Computed values

cesium rubidium platinum chloride (CsRbPtCl6) [#216], (110) surface, 3.7 Å thick layer by PET-OMat-S (machine-learned potential) -> E_surf 0.10 J/m^2
ordered Ge0.5Si0.5O2 [#4], (001) surface, 21.1 Å thick layer by HSE06@PBE -> conduction band minimum below the vacuum level 4.89 eV
C1 N2 Ti1 W2 [#187] by DFT-PBE -> theoretical VBM–CBM gap 0.00 eV
vanadium hafnium tantalum carbide (V2HfTa2C5) [#71], (010) surface, 4.4 Å thick layer by PET-OMAD-S (machine-learned potential) -> E_surf 1.64 J/m^2
As1 Li1 Se2 [#12] by HSE06@PBE (remark: doubtful: the step to a band edge, which was taken from another method's bands, may not hold here) -> theoretical largest spacing between adjacent energy levels near the Fermi level 0.334 eV, theoretical E_LUMO − E_HOMO 0.334 eV [experimental value: As1 Li1 Se2 (Cc): band gap 1.11 eV (powder)]
ordered Sn0.5Ge0.5S0.5Te0.5 [#160], (11-20) surface, 8.2 Å thick layer by DFT-HSE06 -> theoretical VBM–CBM gap 1.10 eV
ordered AlAs0.75P0.25 [#8] by DFT-PBEsol -> hole eff. mass (directional harmonic avg.) 0.314 m0, mixing enthalpy with respect to P63mc AlAs and P63mc AlP 5.423 meV/atom
rock salt magnesium oxide, (001) surface, 4.2 Å thick layer by DFT-r2SCAN -> average nearest-neighbor distance 2.098 angstrom, film thickness measured between the outermost atomic centers 2.153 angstrom, shortest interatomic distance 2.098 angstrom
ordered Ge1.5Si1.5N4 [#166] by DFT-PBE -> cell parameter a 5.691 angstrom, cell parameter along the c axis 14.02 angstrom
Se1 Te1 Zr1 [#156], two-dimensional crystal, N = 3 layers by PBE+D3(BJ) -> energy of cleavage 0.51 J/m^2
PdSi [P213], Sn substituting for Si, 1 in 16 by SevenNet-0 (machine-learned potential) -> energy of substitution 0.16 eV
ordered Sn0.1Ge0.1Si0.8C [#21] by PET-OMat-S (machine-learned potential) -> mean atomic volume 11.2 Å³/atom